Simulation summary

When Li2HgSnS2Te2 (space group C2) (+1.8% shear strain between [010] and [001]) is calculated with LC-ωPBE, the calculated smallest direct gap is 6.367 eV.

We ran DFT (LDA) on Ni1 Pd2 Sn1 (space group No. 123) (remark: doubtful: the average over energy may be far from the value at the Fermi level itself, and can even change the other way) and found that its density of states within about 0.2 eV of the Fermi level is 0.462 states/eV per atom.

We ran GW (G0W0 from r2SCAN) on Cd3 S1 Se5 Zn3 (space group No. 8) and found that its calculated band gap is 2.05 eV.

We ran DFT-HSE06 on Cd2 Mg6 Se9 Te3 Zn4 (space group No. 6) (on the lattice of Mg6Cd2Zn4Te3S9) and found that its onset of strong absorption (10 per μm) is 3.521 eV, its reflectance at 589 nm is 21.11 %, its refractive index at 589 nm is 2.699, its extinction coefficient at 589 nm is 0.050, its refractive index at 193 nm is 2.561 and its extinction coefficient at 193 nm is 2.190.

We ran LDA (VWN) on Fe4 Re1 V1 (space group No. 216) (+2% biaxial strain in the (001) plane) and found that its density of states within about 0.2 eV of the Fermi level is 1.397 states/eV per atom, its spin polarisation near the Fermi level is 24.49 % and its largest spin moment on one atom is 0.930 μB.

We ran revM11 on Cu2 Hg1 S2 Se1 Si1 Te1 (space group No. 8) and found that its calculated smallest direct gap is 5.698 eV.

We ran DFT-PBEsol on Cd1 Hg5 S5 Se1 (space group No. 156) and found that its lattice constant a is 4.188 Å, its lattice constant c is 20.52 Å, its density is 7.216 g/cm³ and its mean distance to the nearest neighbour is 2.554 Å.

When BaTi2InO6 (space group Cm) is calculated with MS-PBEl, the largest spin moment on one atom is 0.347 μB.

When Mg2 O4 Si1 (space group No. 139) is calculated with DFT-PBEsol, the density is 3.643 g/cm³, the mean distance to the nearest neighbour is 1.809 Å, the lattice constant a is 3.468 Å, the lattice constant c is 10.66 Å and the mean distance from the Mg site to its 9 nearest neighbours is 2.358 Å. In the lab, Mg2 O4 Si1 (phase not stated) shows a density of 3.21 g/cm³ (orthorhombic).

When Bi1 Ga1 Pt2 Zr2 (space group No. 122) is calculated with DFT-PBEsol, the calculated band gap is 0.97 eV.

When Cd2 S2 Se1 Zn1 (space group No. 44) is calculated with DFT-r2SCAN, the lattice constant a is 4.098 Å, the lattice constant b is 12.24 Å, the lattice constant c is 5.843 Å, the density is 4.909 g/cm³ and the mean distance to the nearest neighbour is 2.426 Å.

When Ir2 Mn1 (space group No. 12) is calculated with MACE-MPA-0 (machine-learned potential) (remark: not the ground state; without LO-TO splitting), the highest zone-center phonon frequency is 206 cm-1.

When La1 N1 O2 Zr1 (space group No. 24) is calculated with DFT-PBEsol, the mean electron effective mass is 0.64 m_e.

We ran EAM (force field) on MoAg (space group Pmma) and found that its volume is 17.4 Å³/atom.

When Au3 Ni5 (space group No. 65) is calculated with DFT-HSE06 (remark: doubtful: the cell isn't fully relaxed), the formation energy is -0.05 eV/atom.

When Cs2 F6 N1 Na1 (space group No. 225) is calculated with DD-PBE0, the calculated band gap is 5.96 eV.

When Ce1 Cu1 Hf2 N4 (space group No. 63) is calculated with GAM (remark: doubtful: it includes the strain energy of another functional's geometry), the formation energy is -0.68 eV/atom.

We ran DFT-r2SCAN on Al5 Lu6 Zn1 (space group No. 65) and found that its calculated band gap is 0.00 eV.

When a 2D sheet of Mo4 Se3 Te5 is calculated with DFT-r2SCAN (remark: doubtful), the work function is 5.16 eV.

We ran r2SCAN-L on Sn4TeS7 (space group P3m1) (+1.5% biaxial strain in the (0001) plane) and found that its mean electron effective mass is 0.48 m_e.

When skippenite (Bi2Se2Te) (space group R-3m) (+3.6% uniaxial strain along [0001]) is calculated with DFT (LDA), the calculated band gap is 0.84 eV. In experiments on unstrained Bi2Se2Te (alloy, R-3m), the band gap is 0.25 eV (ARPES at 10-80 K).

We ran PBEsol+DMFT on N1 Sc1 Sn1 Ti1 (space group No. 187) and found that its largest lasting moment of a d shell in the paramagnet is 0.162 μB, its largest instantaneous moment of a d shell is 1.573 μB and its mass enhancement of the quasiparticles is 1.147.

We ran DFT-r2SCAN on Ba1 Cu1 F2 O2 Sr1 (space group No. 63) and found that its bulk modulus is 94 GPa.

When V10CuAu (space group C2/m) is calculated with DFT-r2SCAN, the density of states within about 0.4 eV of the Fermi level is 1.018 states/eV per atom.